Calculated properties

According to optB88-vdW, Ta3NbC4 (space group Cmmm) has an average DOS within approximately ±0.4 eV of the Fermi level of 0.326 states/eV per atom. According to DFT-PBEsol, a neutral vacancy on the Ti sublattice in cubic SbTi3 (32-site supercell, μ_Ti at the Ti-rich limit) has an E_f of 1.45 eV. According to DFT-PBEsol, Si substituting for Al (site 4 of 5) in ordered W0.5Mo0.5Al5 (space group #149) (substituted fraction x = 1/40) has an average DOS within approximately ±0.4 eV of the Fermi level of 0.203 states/eV per atom. According to DFT-PBE, the (100) surface of TaIrSi2 (space group Pmn21) (8.3 Å film) has an average DOS within approximately ±0.2 eV of the Fermi level of 0.567 states/eV per atom. According to DFT-PBE, GaInLi2O4 (space group #20) has a ΔE_f of -1.84 eV atom⁻¹. According to MACE-MPA-0 (machine-learned potential), Nb2As3P (space group C2/m) has a softest optical mode frequency at q = 0 (negative if unstable) of 68.98 1/cm. At the mBJ level, ordered Mg0.875Zn0.125O (space group #65) shows a computed widest gap in the density of states around E_F of 5.489 eV and a computed E_gap (HOMO-LUMO) of 5.489 eV. Experiment gives AgAlO2 (P63/mmc) a = 2.896, c = 12.219 Å (structure determination). At the DFT-PBEsol level, AgAlO2 (space group #194) shows a lattice constant a of 2.882 Å and a c of 12.18 Å. At the vdW-DF-C09 level, a neutral vacancy on the Se sublattice (site 2 of 2) in IrSeTe (space group #146) (24-atom simulation cell) shows an average DOS within approximately ±0.4 eV of the Fermi level of 0.567 states/eV per atom. At the DFT-r2SCAN level, Sn substituting for Al (site 1 of 2) in Al2GaSb3 (space group #156) (substituted fraction x = 1/8) shows a lattice constant a of 4.407 Å, a c of 10.74 Å, a ⟨d_NN⟩ (dopant site, 4-fold coordination) of 2.852 Å and a change in cell volume per atom of 2.634 %. At the MACE-MPA-0+D3(BJ) (machine-learned potential) level, Cl3RbZn (space group #194) shows an isotropic shear modulus μ (Hill approximation) of 6.58 GPa, a Hill Young's modulus E_H of 17.90 GPa, an elastic constant C11 of 36.52 GPa, an elastic constant C12 of 14.94 GPa, an elastic constant C13 of 8.27 GPa and an elastic constant C33 of 58.24 GPa. According to SevenNet-l3i5 (machine-learned potential), the (10-11) face of Al2Si2Sr (space group #164) (thickness t = 13.0 Å) has a γ_surf of 0.60 J/m^2. According to DFT-PBEsol, a neutral vacancy on the O sublattice (site 5 of 6) in ordered Hf0.25Zr0.75O2 (space group #25) (24-atom simulation cell) has a greatest distance moved by any host atom of 0.094 Å. According to DFT-PBE, the (10-10) face of CoRh (space group #166) (thickness t = 6.1 Å) has an average distance from each atom to its closest neighbor of 2.503 Å, a film thickness (nucleus to nucleus) of 5.178 Å and a min. internuclear distance of 2.413 Å. At the DFT-PBE level, GeHfO8SiZr (space group #119) shows a CBM effective mass of 0.76 m₀. At the PBE+D3(BJ) level, a neutral Se interstitial in MoS2Se2W (space group #187) (24-atom simulation cell) shows a greatest distance moved by any host atom of 0.975 Å. At the DFT-r2SCAN level, a neutral vacancy on the O sublattice in anatase HfO2 (30-site supercell, μ_Hf at the Hf-rich limit) shows an E_f of 1.31 eV. According to DFT-r2SCAN, the (11-20) face of C2TiW (space group #166) (thickness t = 4.6 Å) has an average DOS within approximately ±0.2 eV of the Fermi level of 0.444 states/eV per atom. In experiments on AlNTi3 (Pm-3m), a = 4.112 Å (cubic). According to DFT-PBE, AlNTi3 (space group #221) has a lattice constant a of 4.128 Å, a density ρ of 4.358 g cm⁻³, an average distance from each atom to its closest neighbor of 2.235 Å and an Al–neighbour distance averaged over the 12 closest atoms of 2.919 Å. At the rev-vdW-DF2 level, a two-dimensional (2D) nanosheet of BP (space group #194) (1 ML) shows an ionization energy of 5.24 eV. According to DFT-PBEsol, AlGaS3 (space group #12) has a bulk elastic modulus of 79 GPa. According to DFT-PBEsol, a (11-20) slab of B2Ta (thickness ~9 Å, Nb replacing the outermost Ta atoms) has an average DOS within approximately ±0.2 eV of the Fermi level of 0.303 states/eV per atom. According to HSE06@PBE, a (110) film of MgO (about 12 Å thick, with Zn for the outermost Mg) has a computed energy gap of 2.94 eV. At the PW91 level, a neutral vacancy on the Ga sublattice in chalcopyrite CuGaSe2 (32-atom supercell, referenced to the pure elements) (remark: doubtful: it includes the strain energy of another functional's geometry) shows an E_f of 2.00 eV. According to DFT-PBE, the (010) face of As2Ga4PSb (space group #8) (thickness t = 6.2 Å) has an ionization energy of 4.99 eV. According to r2SCAN+D3(BJ), a two-dimensional (2D) nanosheet of BiSbTe3 (space group #160) (2 ML) has a cleaving energy of 0.33 J/m^2. At the DFT-PBE level, a neutral Ga-on-Te antisite defect (next to 4 Ga and 2 In) in ordered In0.5Ga0.5Te (space group #123) (32-atom simulation cell) shows an average DOS within approximately ±0.4 eV of the Fermi level of 0.391 states/eV per atom. At the DFT-r2SCAN level, Mg2N5P3Si4Zn2 (space group #1) (remark: doubtful: it includes the strain energy of another functional's geometry) shows a ΔE_f of -0.79 eV atom⁻¹. At the DFT-PBEsol level, MgN8Si4Zn3 (space group #1) shows a direction-averaged hole mass m_h (harmonic mean) of 1.138 m₀ and a mixing energy relative to ZnSiN2 and MgSiN2 in the Pna21 structure of -1.063 meV/atom. At the HSEsol level, the (010) face of BaO2S2SrZn2 (space group #38) (thickness t = 7.7 Å) shows a computed energy gap of 3.18 eV. Experiment gives FePt (CuAuI type, P4/mmm) an ordered moment of 2.8 μB (for Fe, 300 K, atomically ordered). At the DFT-r2SCAN level, FePt (space group #12) shows an average DOS within approximately ±0.4 eV of the Fermi level of 0.773 states/eV per atom, a spin polarization around the Fermi energy of -61.89 % and a maximum atom-resolved spin moment of 3.194 μ_B. According to PBE+D3(BJ), a neutral vacancy on the S sublattice (site 2 of 4) in Mo4S4SeTe3 (space group #156) (36-atom supercell, referenced to the pure elements) has an E_f of 3.66 eV.